[hybrid DFT (HSE06)] Li2BeSe2 (P-4m2): computed bandgap energy = 3.1 eV
[hybrid DFT (HSE06)] Au2Se (P4/nmm): computed bandgap energy = 0.3 eV
[HSE06+D3] Cd2SeBr2 (P3m1): computed bandgap energy = 1.4 eV
[DFT (r2SCAN)] K2Au (Pnma): computed bandgap energy = 0.0 eV
[hybrid DFT (HSE06)] KGeF5 (P212121): computed bandgap energy = 7.9 eV
[hybrid DFT (HSE06)] MnSbO4 (I41md): computed bandgap energy = 0.9 eV
[hybrid DFT (HSE06)] LiSrAs (P63/mmc): computed bandgap energy = 1.9 eV
[r2SCAN+D4] mercuric sulfate (Pmn21): computed bandgap energy = 2.0 eV [lab value: band gap = 4.13 eV (298 K, UV-Vis-NIR transmittance)]
[hybrid DFT (HSE06)] BaVO3F (Pnma): computed bandgap energy = 4.5 eV
[hybrid DFT (HSE06)] CsHoCdTe3 (Cmcm) (remark: 4f levels left out): computed bandgap energy = 2.3 eV
[DFT (r2SCAN)] V2In7C (R-3m): computed bandgap energy = 0.0 eV
[hybrid DFT (HSE06)] NaLiBr2 (Pmn21): computed bandgap energy = 5.2 eV